With GGA-PBE, we obtain for SnGe in Imm2, orthorhombic ((001) in-plane biaxial strain of +1%) a mean atomic volume of 30.2 A^3/atom.
Calculations on Mg2ZnPd in Fm-3m, cubic with WC yield a mean atomic volume of 16.3 A^3/atom.
Calculations on HfO2 in C2/m, monoclinic with GGA-PBEsol yield a mean atomic volume of 14.3 A^3/atom. When HfO2 (P21/c) is measured, the volume is 11.53 Å³/atom (diffraction).
Calculations on In4AsPSb2 in Pm, monoclinic (+2% [100] uniaxial strain) with PET-OMAD-S (machine-learned potential) yield a mean atomic volume of 30.6 A^3/atom.
With GGA-PBEsol, we obtain for CdSiAs2 in Aem2, orthorhombic a mean atomic volume of 24.0 A^3/atom.
Calculations on TaNb3N4 in P-6m2, hexagonal ((10-10) in-plane biaxial strain of +0.5%) with LDA yield a mean atomic volume of 10.4 A^3/atom.
Calculations on InAl2P3 in P3m1, trigonal with PET-MAD-S 1.6 (machine-learned potential) yield a mean atomic volume of 22.2 A^3/atom.
With PET-OMAD-S (machine-learned potential), we obtain for Li6F5Br in P2/m a mean atomic volume of 10.9 A^3/atom.
With rev-vdW-DF2, we obtain for GeBi2Sb2Te7 in P3m1, trigonal a mean atomic volume of 32.5 A^3/atom.
With PET-OMat-S (machine-learned potential), we obtain for cubic RbPbI3 in Pm-3m, cubic a mean atomic volume of 51.8 A^3/atom.
Calculations on β-MoB in Cmcm with GGA-PBE yield a mean atomic volume of 10.4 A^3/atom. When MoB (I41/amd) is measured, the volume is 10.23 Å³/atom (diffraction).
With PET-OMat-S (machine-learned potential), we obtain for FeCo2Ni in P4/mmm, tetragonal (-1% [100] uniaxial strain) a mean atomic volume of 11.0 A^3/atom.
Calculations on BaPbV2O6 in P-6m2, hexagonal with PET-OMat-S (machine-learned potential) yield a mean atomic volume of 14.0 A^3/atom.
Calculations on AlGaO3 in R3c with LDA yield a mean atomic volume of 8.8 A^3/atom.
With PBE+U, we obtain for Na2Cr9O19 in C2/m a mean atomic volume of 11.3 A^3/atom.
Calculations on BN in P-6m2 (-1.6% biaxial strain in the (0001) plane) with rev-vdW-DF2 yield a mean atomic volume of 8.6 A^3/atom. Experiment gives unstrained BN (F-43m) a volume of 5.91 Å³/atom (diffraction).